Computed values

NW, (11-20) surface slab, ~7 Å thick, outermost W replaced by Mo / DFT-PBE / density of states N(E) averaged over approximately E_F ± 0.2 eV: 0.543 states/eV per atom
ordered W0.5Mo0.5 (Cmme), (110) face, thickness t = 7.7 Å / DFT (LDA) / density of states N(E) averaged over approximately E_F ± 0.2 eV: 0.885 states/eV per atom
Al3Co (R-3m), (11-20) face, thickness t = 8.4 Å / DFT-r2SCAN / density of states N(E) averaged over approximately E_F ± 0.2 eV: 0.425 states/eV per atom / degree of spin polarisation around E_F: -21.48 % / highest spin moment of any atom: 1.510 μB
WMo2 (Fmmm) / DFT-PBEsol / density of states N(E) averaged over approximately E_F ± 0.2 eV: 0.569 states/eV per atom / avg. Fermi velocity v_F: 7.399 10⁵ m/s
ordered In0.25Al0.75, (0001) surface slab, ~8 Å thick / RPBE (remark: doubtful) / density of states N(E) averaged over approximately E_F ± 0.2 eV: 0.526 states/eV per atom
Pd2Ni3, (100) film, about 7 Å thick ({211} on the underlying cubic axes) / DFT-PBEsol / density of states N(E) averaged over approximately E_F ± 0.2 eV: 1.696 states/eV per atom / degree of spin polarisation around E_F: -80.52 % / highest spin moment of any atom: 0.882 μB
NiAs-type PtSn, (10-10) face, thickness t = 3.6 Å / WC / density of states N(E) averaged over approximately E_F ± 0.2 eV: 0.498 states/eV per atom
NiAs-type CrSb, (11-20) face, thickness t = 7.9 Å / DFT-PBE / density of states N(E) averaged over approximately E_F ± 0.2 eV: 0.530 states/eV per atom / degree of spin polarisation around E_F: 60.94 % / highest spin moment of any atom: 3.830 μB
Li3SnZn (R3m) / DFT-PBE / density of states N(E) averaged over approximately E_F ± 0.2 eV: 0.215 states/eV per atom
Co3Ni2Si10 (C2/m), (001) face, thickness t = 8.1 Å / DFT (LDA) / density of states N(E) averaged over approximately E_F ± 0.2 eV: 0.554 states/eV per atom
AgAlCo (P3m1), (11-20) face, thickness t = 5.6 Å / DFT-r2SCAN / density of states N(E) averaged over approximately E_F ± 0.2 eV: 0.415 states/eV per atom / degree of spin polarisation around E_F: -29.24 % / highest spin moment of any atom: 1.799 μB
B2CoFeNi2 (Fmm2), (110) face, thickness t = 7.3 Å / DFT (LDA) / density of states N(E) averaged over approximately E_F ± 0.2 eV: 0.999 states/eV per atom / degree of spin polarisation around E_F: -45.16 % / highest spin moment of any atom: 2.512 μB
1T-Se2Ti, two-dimensional crystal, 5L / DFT (LDA) / density of states N(E) averaged over approximately E_F ± 0.2 eV: 0.334 states/eV per atom
HfP (Fm-3m), (001) face, thickness t = 7.9 Å / DFT (LDA) / density of states N(E) averaged over approximately E_F ± 0.2 eV: 0.455 states/eV per atom
ordered Mo0.75W0.25Si2 (Immm), (010) face, thickness t = 3.9 Å / DFT-r2SCAN / density of states N(E) averaged over approximately E_F ± 0.2 eV: 1.069 states/eV per atom
C2SiTa (R3m) / DFT-PBEsol / density of states N(E) averaged over approximately E_F ± 0.2 eV: 0.388 states/eV per atom / avg. Fermi velocity v_F: 3.686 10⁵ m/s
alpha-Co / PW91 / density of states N(E) averaged over approximately E_F ± 0.2 eV: 0.891 states/eV per atom / degree of spin polarisation around E_F: -64.58 % / highest spin moment of any atom: 1.681 μB [experiment: ordered moment = 1.71 μB (powder, for Co)]
Li2MgTl (Fm-3m), (110) face, thickness t = 7.1 Å / DFT-PBE / density of states N(E) averaged over approximately E_F ± 0.2 eV: 0.372 states/eV per atom
GaInPt (F-43m), (110) face, thickness t = 11.1 Å / DFT-PBEsol (remark: doubtful) / density of states N(E) averaged over approximately E_F ± 0.2 eV: 0.482 states/eV per atom
B2Mo (P63/mmc), (10-10) face, thickness t = 10.1 Å / DFT (LDA) / density of states N(E) averaged over approximately E_F ± 0.2 eV: 0.299 states/eV per atom
ordered TiSi0.5Ge0.5, (100) surface slab, about 7 Å thick, orientation given in the ordered crystal's axes, with platinum in place of the outermost titanium / DFT-r2SCAN / density of states N(E) averaged over approximately E_F ± 0.2 eV: 0.634 states/eV per atom
GaNb2Rh (Pmmm), (110) face, thickness t = 11.6 Å / PW91 / density of states N(E) averaged over approximately E_F ± 0.2 eV: 0.733 states/eV per atom
MnP-type CrP (Pnma), (010) face, thickness t = 9.1 Å / DFT-PBEsol (remark: doubtful) / density of states N(E) averaged over approximately E_F ± 0.2 eV: 0.908 states/eV per atom
L10 CoPt (P4/mmm) / DFT-PBE / density of states N(E) averaged over approximately E_F ± 0.2 eV: 1.094 states/eV per atom / avg. Fermi velocity v_F: 3.856 10⁵ m/s / degree of spin polarisation around E_F: -64.28 % / highest spin moment of any atom: 1.861 μB [experiment: ordered moment = 1.7 μB (for Co, on a powder)]
AsFeNa, (100) surface slab, about 8 Å thick, orientation given in the ordered crystal's axes, with gallium in place of the outermost arsenic / revPBE / density of states N(E) averaged over approximately E_F ± 0.2 eV: 0.692 states/eV per atom / degree of spin polarisation around E_F: -30.64 % / highest spin moment of any atom: 2.357 μB
PtSi2Ti (Pmn21), (010) face, thickness t = 10.9 Å / DFT-PBEsol / density of states N(E) averaged over approximately E_F ± 0.2 eV: 0.553 states/eV per atom
ordered FeGe0.5Si0.5 (P21) / DFT-PBEsol / density of states N(E) averaged over approximately E_F ± 0.2 eV: 0.899 states/eV per atom / degree of spin polarisation around E_F: -47.15 % / highest spin moment of any atom: 1.019 μB
LuOs2Si2 (I4/mmm), (100) face, thickness t = 6.2 Å / DFT-PBEsol / density of states N(E) averaged over approximately E_F ± 0.2 eV: 0.767 states/eV per atom
HfSi2 (Fddd), (100) face, thickness t = 6.3 Å / rVV10 / density of states N(E) averaged over approximately E_F ± 0.2 eV: 0.571 states/eV per atom
IrO2 (Pa-3), (110) face, thickness t = 6.9 Å / DFT-PBE / density of states N(E) averaged over approximately E_F ± 0.2 eV: 0.603 states/eV per atom
Mg2ZnPd (Fm-3m) / rev-vdW-DF2 / density of states N(E) averaged over approximately E_F ± 0.2 eV: 0.307 states/eV per atom / avg. Fermi velocity v_F: 11.12 10⁵ m/s
MnNi3, (111) surface slab, ~8 Å thick, outermost Ni replaced by Co / DFT-PBE / density of states N(E) averaged over approximately E_F ± 0.2 eV: 1.246 states/eV per atom / degree of spin polarisation around E_F: -28.28 % / highest spin moment of any atom: 3.285 μB